Within GGA-PBEsol, Ru7Ir3 (P3m1) is found to have an average volume per atom of 13.5 A^3/atom.
Within r²SCAN, C15 ZrMo2 (Fd-3m) (+0.8% uniaxial strain along [110]) is found to have an average volume per atom of 18.3 A^3/atom. In experiments on unstrained ZrMo2 (Fd-3m), the volume is 18.36 Å³/atom (diffraction).